DFT results

1. BiSbTe3, sheet, +1.6% biaxial strain in its plane: MACE-MPA-0 (machine-learned potential) strain-induced change in total energy 3.348 meV per atom, average in-plane stress (tensile positive) 0.976 N/m
2. TaCu2KSe4 [Ama2], (010) biaxial strain, ε = -1%: r2SCAN meta-GGA unit-cell edge length a 7.669 Å, b lattice parameter 19.27 Å, lattice parameter c 5.621 Å, ρ_calc 5.300 g/cm^3, average nearest-neighbor distance 2.551 Å, minimum first-shell distance around K 3.456 Å; vs experiment: TaCu2KSe4 (Ama2): a = 7.662, b = 18.829, c = 5.66 Å (diffraction, on the paper's own axes)
3. AlInP2 [P-4m2], (001) biaxial strain, ε = +1.6%: PW91 theoretical minimum vertical band gap 1.569 eV; vs experiment: Al0.5In0.5P (alloy, F-43m): smallest direct gap = 2.61 eV (film, 6e+17 carriers per cm³, p-type cladding layer in laser structure, photoreflectance)
4. AlGa7P3As5 [Cm], (001) biaxial strain, ε = +0.8%: DFT (PBEsol) theoretical minimum vertical band gap 0.815 eV
5. w-BN [P63mc], -1.2% uniaxial strain along [1-100]: revPBE theoretical minimum vertical band gap 8.261 eV; vs experiment: BN (hexagonal (h-BN), P63/mmc): smallest direct gap = 6.4 eV (film, 300 K, photocurrent spectroscopy)
6. Cd3Na2S4 [P-43m]: HSE06@PBE theoretical electronic band gap 2.35 eV
7. CoMgPt2O4 [P2/m]: r2SCAN meta-GGA magnetic moment per atom 0.08 μB per atom
8. beta-Sn2Hg3K2S8: r2SCAN+D3(BJ) me* 0.37 m₀
9. TaLaBa2O6 [P4/mmm]: LAK average volume per atom 17.1 Å3/atom
10. PdNiAg2 [Pmmm], +0.8% biaxial strain in the (010) plane: DFT (PBEsol) average volume per atom 14.7 Å3/atom
11. rhombohedral Bi [R-3m]: revPBE average volume per atom 38.2 Å3/atom; vs experiment: volume = 35.38 Å³/atom (diffraction)
12. Ni4MoTi [F-43m]: PET-OMat-S (machine-learned potential) GH 91.74 GPa, VRH-averaged elastic modulus E 238.2 GPa, elastic tensor component C11 300.8 GPa, elastic tensor component C12 144.8 GPa, elastic tensor component C44 102.3 GPa, Poisson's ratio (Voigt–Reuss–Hill average) 0.298